DFT results

With r2SCAN with HSE06 band edges, we obtain for N substituting for O ($\mathrm{N_{O}}$) in gallium aluminum oxide (GaAlO$_{3}$) (space group R32) (Wyck. 9e, frac. coords [0.71, 0, 0.5]) (remark: further charges may be stable) a trap level E$_{t}$ − E$_{v}$ (3+/2+) of 1.07 eV, a trap depth E$_{c}$ − E$_{t}$ (3+/2+) of 4.96 eV, a trap level E$_{t}$ − E$_{v}$ (2+/+) of 1.26 eV, a trap depth E$_{c}$ − E$_{t}$ (2+/+) of 4.76 eV, a trap level E$_{t}$ − E$_{v}$ (+/0) of 1.31 eV and a trap depth E$_{c}$ − E$_{t}$ (+/0) of 4.72 eV. With r2SCAN, we obtain for intermetallic ScNbCo$_{2}$Bi$_{2}$(010) surface (space group Pmn2$_{1}$) (outermost layer ScBi, subsurface Co) an E$_{surf}$ of 1.4 J/m². With r2SCAN, we obtain for the (101) surface plane of erbium ruthenium germanide (Er$_{2}$Ru$_{3}$Ge$_{5}$) (space group Ibam) (outermost layer Ru, subsurface Ge) an isotropic surface stress f (tensile positive) of 2.5 N/m. With r2SCAN with HSE06 band edges, we obtain for N substituting for O ($\mathrm{N_{O}}$) in Sr$_{2}$CuO$_{2}$Br (space group R$\bar{3}$m) a N$_{unpaired}$ (q = +1) of 2, a N$_{unpaired}$ (q = 0) of 1 and a N$_{unpaired}$ (q = -1) of 0.00. Calculations on the (101) surface plane of vanadium fluoride (VF$_{5}$) (space group Pnma) (outermost layer 3 F, subsurface V (out of VF), 2 F, 2 F, F (out of VF), VF$_{2}$ and F, from the bulk band edges) with r2SCAN+rVV10 yield an electron affinity of 7.2 eV. With r2SCAN with HSE06 band edges, we obtain for Be substituting for B ($\mathrm{Be_{B}}$) in BaAl$_{2}$O(BO$_{3}$)$_{2}$ (space group R32) (remark: further charges may be stable) a N$_{unpaired}$ (q = 0) of 1 and a N$_{unpaired}$ (q = -1) of 0.00. Calculations on a native Si interstitial ($\mathrm{Si_{i}}$) in Mg$_{2}$SiO$_{4}$ (space group Cmc2$_{1}$) with r2SCAN with HSE06 band edges (remark: further charges may be stable) yield a ZPL (e⁻ capture at q = +4) of 3.57 eV and a structural relaxation energy after a defect of charge +4 captures an electron of 3.29 eV. Calculations on Ca$_{2}$NI(10$\bar{1}$0) surface (space group P6$_{3}$/mmc) (outermost layer I (out of Ca$_{2}$I), subsurface 2 Ca (out of Ca$_{2}$I) and 2 N, from the bulk band edges) with HSE06 yield an electron affinity of 2.5 eV. With r2SCAN+rVV10, we obtain for orthorhombic CsPbBr$_{3}$(010) surface (space group Pnma) (outermost layer a half layer of Pb, subsurface Br, from the bulk band edges) an ionisation energy of 5.1 eV. Experimentally, CsPbBr3 (orthorhombic perovskite, Pnma) has an ionisation energy of 6.53 eV (film, UPS with fitted band onset). Calculations on the (10$\bar{1}$) surface plane of zirconium nickel phosphide (Zr$_{2}$NiP) (space group P2$_{1}$/m) (outermost layer NiP, subsurface 2 Zr) with r2SCAN yield a Ni surface-atom displacement along the outward normal, referenced to the slab center of -0.21 Å and a P surface-atom displacement along the outward normal, referenced to the slab center of -0.16 Å. With r2SCAN+rVV10, we obtain for AsS$_{2}$($\bar{1}$11) surface (space group P$\bar{1}$) (outermost layer AsS, subsurface S) an E$_{surf}$ of 0.2 J/m². Calculations on a B monovacancy ($\mathrm{V_{B}}$) in CaGe(BO$_{3}$)$_{2}$ (space group R$\bar{3}$) (growth conditions giving the lowest defect formation energy) with r2SCAN with HSE06 band edges yield a formation energy (E$_{F}$ = E$_{g}$/2) of 4.46 eV. Calculations on Fe substituting for Mg ($\mathrm{Fe_{Mg}}$) in Mg$_{2}$Ga$_{2}$SeS$_{4}$ (space group P$\bar{3}$m1) with HSE06 yield a trap level E$_{t}$ − E$_{v}$ (+/0) of 0.28 eV and a trap depth E$_{c}$ − E$_{t}$ (+/0) of 1.06 eV. Calculations on a Ca–Mg defect pair ($\mathrm{Ca_{Al}}$–$\mathrm{Mg_{Al}}$) in wurtzite AlN with r2SCAN yield a lowest energy found at a separation of 4.37 Å relative to the nearest-neighbor pair (charge state -2) of -0.27 eV. Calculations on the (011) surface plane of manganese rhodium arsenide (MnRhAs$_{2}$) (space group Pmc2$_{1}$) (outermost layer As, subsurface MnRhAs) with r2SCAN yield a work function of 4.9 eV. Calculations on F substituting for S ($\mathrm{F_{S}}$) in scandium indium sulfide (Sc$_{3}$InS$_{6}$) (space group R3) (Wyckoff site 9b, x = 0.0, y = 0.69, z = 0.6) with HSE06 yield a trap level E$_{t}$ − E$_{v}$ (+/0) of 2.38 eV and a trap depth E$_{c}$ − E$_{t}$ (+/0) of 0.03 eV. Calculations on the (100) surface plane of hafnium tin oxide (HfSnO$_{4}$) (space group Cmmm) (outermost layer O, subsurface HfSnO$_{2}$) with r2SCAN yield an O surface-atom displacement along the outward normal, referenced to the slab center of 0.00 Å. With r2SCAN+U, we obtain for sillenite-type Bi$_{12}$VO$_{20}$ a shortest V–O distance of 1.73 Å and a shortest Bi–O distance of 2.11 Å. With r2SCAN+rVV10 with HSE06 band edges, we obtain for Te vacancy in Rb2Te3 (space group Pnma) (site 4c at 0.24 0.25 0.78) (remark: further charges may be stable) a PL FWHM (300 K, hole capture, initial charge -2) of 0.29 eV. Calculations on 12R-PbI2 (space group R-3m) with r2SCAN+rVV10 yield an E$_{hull}$ of 0.0 meV per atom, an atomization energy per atom of 2.74 eV atom⁻¹, a ρ of 6.01 g/cm³ and a formation energy with SOC of -0.645 eV atom⁻¹. When PbI2 (P-3m1) is measured, the cohesive energy is 1.97 eV per atom and the formation enthalpy is -175 kJ/mol (298 K). When PbI2 (hexagonal, P-3m1) is measured, the density is 6160 kg/m³, or 6.16 g/cm³ (298 K). With r2SCAN+U, we obtain for CsCrP$_{2}$O$_{7}$(001) surface (space group P2$_{1}$/c) (outermost layer O, subsurface O and Cs, from the bulk band edges) an ionisation energy of 6.8 eV. Calculations on a neutral B monovacancy ($\mathrm{V_{B}}$) in monoclinic Na$_{2}$B$_{12}$H$_{12}$ (4e site (0.26, 0.6, 0.43), under B-rich conditions) with r2SCAN yield an E$_{f}$ (unrelaxed) of 7.13 eV and a change in net magnetic moment of 1 μB. Calculations on Al(OH)$_{2}$I·2H$_{2}$O(100) surface (space group C2/c) (outermost layer a half layer of H, subsurface H) with r2SCAN+rVV10 yield an E$_{surf}$ of 0.3 J/m². Calculations on a dilute Co impurity in yttrium iridium oxide (Y$_{2}$Ir$_{2}$O$_{7}$) (space group Fd$\bar{3}$m) with r2SCAN (remark: it replaces Ir; with a chemical potential of -0.79 eV for the replaced atom) yield a heat of solution ΔH$_{sol}$ from the pure element of -1.55 eV.